delafossite PdCrO2 was studied in rVV10, where its E_form equals -1.54 eV atom⁻¹.
As measured, BiSBr (Pnma) has a formation enthalpy of -168 kJ/mol (give or take 0.02, at 298 K, from decomposition pressures). Within HSE06, demicheleite-(Br) (BiSBr) is found to have an E_form of -0.57 eV atom⁻¹.
As measured, MoO3 (Pnma) has a formation enthalpy of -2 eV/atom (298 K). Within PBEsol, alpha-MoO3 (Pnma, No. 62) is found to have an E_form of -1.95 eV atom⁻¹.
LiYF4 (I41/a) was studied in LAK, where its E_form equals -4.14 eV atom⁻¹.
Within r2SCAN+rVV10, spinel CuRh2S4 (Fd-3m) is found to have an E_form of -0.58 eV atom⁻¹.
Within PBEsol, TbB2 (P6/mmm, No. 191) is found to have an E_form of -0.59 eV atom⁻¹.
LiSrBO3 (P2_1/c, No. 14) was studied in HSEsol, where its E_form equals -2.80 eV atom⁻¹.
Measurements on CaGeO3 (P-1) find a formation enthalpy of -1280 kJ/mol (298 K, thermochemical tables). Within r2SCAN+rVV10, CaGeO3 perovskite (Pnma, No. 62) is found to have an E_form of -2.55 eV atom⁻¹.
Within optB86b-vdW, spinel HgIn2S4 is found to have an E_form of -0.51 eV atom⁻¹.
Within PBEsol, Heusler Ni2NbGa (Fm-3m) is found to have an E_form of -0.38 eV atom⁻¹.
As measured, PdAl (phase not stated) has a formation enthalpy of -180 kJ/mol. Within HSE06, CsCl-type PdAl is found to have an E_form of -1.02 eV atom⁻¹.
spinel MnCr2S4 (Fd-3m) was studied in vdW-DF-cx, where its E_form equals -0.73 eV atom⁻¹.